Simulation summary

At the r2SCAN meta-GGA level, the (01-13) surface plane of Ga2 Ge1 Ni2 [P-3m1, #164] (nonmagnetic calculation) shows a surface energy per unit area of 1.10 J/m2.
According to r2SCAN+rVV10, ZnSbO3F [Pca21] has a mass per unit volume of 6.26 g/cm3, a formation energy with respect to competing phases of 73 meV/atom and a cohesive energy (E$_{coh}$) of 4.16 eV per atom.
At the r2SCAN meta-GGA level, the (10-13) surface plane of Pt1 Zn3 [P6$_{3}$/mmc, #194] shows a WF of 4.50 eV.
According to G0W0 with spin-orbit coupling, As2 Se2 Te1 [C2/m, #12] has a calculated bandgap energy of 0.97 eV. In the lab, As2 Se2 Te1 (amorphous) shows an optical gap of 1.01 eV (optical absorption edge).
According to r2SCAN+D4, GaAlIr2Te8 [P2/m] has a magnetization M of 0.00 μB per atom.
According to r2SCAN meta-GGA, the (110) surface plane of fluorite-type CoSi$_{2}$ [Fm-3m, #225] (nonmagnetic calculation) has a WF of 5.00 eV. When CoSi2 (Fm-3m) is measured, the work function is 4.4 eV.
At the r2SCAN meta-GGA level, YAlO3 [Imma] shows a magnetization M of 0.00 μB per atom.
At the r2SCAN meta-GGA level, F24 P8 Pt1 Tc1 [P-43m, #215] (remark: the magnetic order is undecided) shows a site magnetic moment (max.) of 0.96 Bohr magnetons and a magnetic polarization J of 0.06 T.
At the r2SCAN meta-GGA level, CaHf2N3 [P-3m1] shows a bulk modulus B of 209 GPa.
According to HSE06 hybrid DFT, ordered BiSe$_{0.5}$S$_{1.5}$ [Cmc2$_{1}$, #36] has a calculated bandgap energy of 1.55 eV.
According to r2SCAN meta-GGA, K2 O7 Si3 [Cmc2$_{1}$, #36] has a volume of 16.3 Å³ per atom.
At the r2SCAN+U level, orthorhombic GdNiO$_{3}$ (remark: the magnetic order is undecided) shows a site magnetic moment (max.) of 6.86 Bohr magnetons, a magnetic polarization J of 1.72 T and an E(lowest non-FM order) − E(FM) of 1 meV per magnetic atom. In experiments on GdNiO3 (Pnma), the saturation moment per atom is 1.5 μB (powder, in a saturating field, 2 K, magnetization to 14 T).
At the r2SCAN meta-GGA level, Au2 C2 Ta3 [R-3m, #166] shows a mass per unit volume of 15.96 g/cm3, a formation energy with respect to competing phases of 20 meV/atom, a cohesive energy (E$_{coh}$) of 7.05 eV per atom and a DOS at the Fermi level of 0.34 per eV per atom.
At the r2SCAN meta-GGA level, Ni2 Si2 Sm1 [I4/mmm, #139] shows a ΔH$_{f}$ of -0.86 eV per atom.
According to r2SCAN+rVV10, NaAl3As2Te2 [P-4m2] has a calculated bandgap energy of 1.42 eV.
At the r2SCAN meta-GGA level, Cu2ZnSiS4 [Pmn21] shows a ΔH$_{f}$ of -0.68 eV per atom.
At the HSE06 hybrid DFT level, Mo1 O2 [Pnma, #62] shows a calculated lowest direct bandgap of 1.64 eV.
According to r2SCAN meta-GGA, Ge3 Ni12 Ta1 [P4/mmm, #123] has a magnetization M of 0.00 μB per atom.
According to r2SCAN meta-GGA, Bi4 Ga2 O9 [P2$_{1}$/c, #14] has a mass per unit volume of 7.62 g/cm3, a formation energy with respect to competing phases of 30 meV/atom and a cohesive energy (E$_{coh}$) of 4.19 eV per atom.
According to r2SCAN meta-GGA, the (001) surface plane of Ge3 O16 Zr5 [I-4, #82] has a surface energy per unit area of 1.20 J/m2.
According to r2SCAN meta-GGA, ordered Cs$_{1.5}$Li$_{0.5}$Mo$_{3}$Se$_{4}$ [P-1, #2] has a volume of 26.1 Å³ per atom.
According to r2SCAN+rVV10, Cs2 Te2 Zn1 [Ibam, #72] has a magnetization M of 0.00 μB per atom.
According to r2SCAN meta-GGA, Ga2 Lu2 O7 Zn1 [P6$_{3}$mc, #186] has a calculated lowest direct bandgap of 2.89 eV.
According to HSEsol, ordered Mg$_{5.5}$Cd$_{2.5}$InSe$_{9}$ [P1, #1] (nonmagnetic calculation) has a calculated bandgap energy of 0.90 eV.